rhombohedral Ta₂Nb₃Mn (space group No. 166)
functional: r2SCAN
lowest optical phonon at the zone centre (negative if imaginary): 100.3 cm⁻¹

GaSb, shear strain of +2.25% between the [110] and [001] directions
functional: BLYP
remark: without LO-TO splitting
highest zone-center phonon frequency: 195 cm⁻¹
expt.: GaSb (F-43m): highest zone-centre phonon 226 cm⁻¹ (by Raman scattering, on a bulk sample)

orthorhombic K₂SiP₂ (space group No. 72)
functional: MACE-MPA-0 (machine-learned potential)
formation energy: -0.5 eV per atom

cubic ScZr₃C (space group No. 221)
functional: LDA
lowest optical phonon at the zone centre (negative if imaginary): 139.7 cm⁻¹

tetragonal Zn₄Cu (space group No. 139)
functional: r2SCAN
remark: without LO-TO splitting
highest zone-center phonon frequency: 202 cm⁻¹

monoclinic Co₂B (space group No. 12)
functional: r2SCAN
density: 8.124 g/cm³
mean distance to the nearest neighbour: 1.966 Å
lattice constant a: 8.034 Å
lattice constant b: 2.776 Å
lattice constant c: 5.758 Å
β of the conventional cell: 125.0 °
expt.: Co2B (I4/mcm): density 8100 kg/m³, or 8.1 g/cm³

orthorhombic KNaCa₂F₂Br₄ (space group No. 38)
functional: r2SCAN
remark: without LO-TO splitting
highest zone-center phonon frequency: 435 cm⁻¹

cubic BaSr (space group No. 221)
functional: HISS
calculated band gap: 0.0 eV